How well do first-principles methods describe ZrP2O6H2 (P-3m1)?

Lattice constant c
- expt.: 5.579 Å (diffraction)
- calculated, PBE+D3(BJ): 5.353 Å
- calculated, r2SCAN+D3(BJ): 5.254 Å

Volume
- expt.: 12.89 Å³/atom (diffraction)
- calculated, rev-vdW-DF2: 12.66 Å³/atom
- calculated, SevenNet-l3i5+D3(BJ) (machine-learned potential): 13.04 Å³/atom
- calculated, r2SCAN+D3(BJ): 12.33 Å³/atom
- calculated, vdW-DF3-opt2: 12.62 Å³/atom
- calculated, SevenNet-0+D3(BJ) (machine-learned potential): 12.79 Å³/atom
- calculated, LDA: 11.99 Å³/atom
- calculated, r2SCAN+rVV10: 12.33 Å³/atom
- calculated, PET-MAD-S 1.6+D3(BJ) (machine-learned potential): 12.79 Å³/atom
- calculated, r2SCAN+D4: 12.55 Å³/atom
- calculated, rVV10: 12.8 Å³/atom
- calculated, r²SCAN: 13.12 Å³/atom
- calculated, HSE06+D3(BJ): 12.29 Å³/atom
- calculated, PET-OMat-S+D3(BJ) (machine-learned potential): 12.6 Å³/atom
- calculated, PBE+D3(BJ): 12.69 Å³/atom

Lattice constant a
- expt.: 5.418 Å (diffraction)
- calculated, HSE06+D3: 5.443 Å
- calculated, r2SCAN+D3(BJ): 5.459 Å
- calculated, PBE+D3(BJ): 5.486 Å